formula  symmetry  case  theory  remark  theoretical band gap E_g [eV]  measured
CuC₂N₃  Cmcm  +2% strain along the [001] axis, no transverse cell relaxation  PBEsol+D3(BJ)  -  2.52  -
ZrTi₃C₃  Cmcm  fixed Ti₃VC₃ cell  GGA-PBEsol  -  0.00  -
Ni3AuIn2  P6/mmm  -  EV93  -  0.00  -
Pb₃CdS₃Se  R3m  -  HSE  -  1.09  -
Ag₃P₁₁  Cm  +2% biaxial strain in (100), no Poisson relaxation  DFT-LDA  -  0.78  -
ordered Cs₀.₅K₀.₅CuC₂  P4/mmm  -  r²SCAN  -  1.91  -
Sn₄HfS₄Se₆  P3m1  +2% equibiaxial strain in (0001)  evGW@r²SCAN  -  1.58  -
Li2Ga2Se3Te  C2  on the lattice of Li2Ga2S3Te  HSE  -  3.14  -
BiBa₂KO₅  Immm  -1.5% biaxial strain in (010), no Poisson relaxation  DD-RSH-CAM  -  4.71  -
Rb2CsNbO4  I-42m  +4.5% shear strain between [001] and [100]  HSE  -  4.98  -
Al₃GaInY₂Sb₇  Cm  -  GW (G0W0@r²SCAN)  doubtful  0.29  -
SbNS₂Cl₆  Immm  -  evGW0@r²SCAN  -  4.64  -
Se3Te2  Cc  +1.2% biaxial strain in the (001) plane  PBEsol+D3  -  0.64  Te0.4Se0.6 (alloy, P3121): band gap 1.25 eV (film, transmittance and reflectance)
Tl₂S₅  C2/m  -  TPSSh  -  0.83  Tl2S5 (phase not stated): band gap 1.5 eV
ordered Sn₀.₅Ge₀.₅S₀.₅Se₀.₅  P2₁/m  +1% equibiaxial strain in (001)  B3LYP  -  2.08  -
V₂Mo₂C₃  R3m  at 4 GPa  r²SCAN  -  0.00  -
SnAlCa₆O₂  Fm-3m  +3% biaxial strain in (001), no Poisson relaxation  r²SCAN  -  0.00  -
FeCo5Pd  R3m  -0.8% uniaxial strain along [11-20]  PBEsol+DMFT  -  0.00  -
InHf₃P  Cmcm  -  HISS  -  0.00  -
BiMnCa₂O₆  C2/m  -2.4% uniaxial deformation along [010]  HSE  -  0.00  -
Ga₃Co₃Fe₃Ti₂Hf  Imm2  -  HSE  -  1.00  -
Ag3InP2O8  C2/m  -1.5% biaxial strain in the (001) plane  GGA-PBEsol  -  1.35  -
Ti₂In₂O₇  C2/m  -1% equibiaxial strain in (001)  BLYP  -  3.35  -
PbZn4S3Te2  I4/mmm  on the lattice of PbCd4S3Te2  HSE  -  0.00  -